Calculated properties

Lu3NbO7 (Cmcm); r²SCAN; calculated minimum direct energy gap: 3.175 eV [expt.: Lu3NbO7 (alloy, Fm-3m): band gap 3.8 eV (absorption edge in optical transmission)]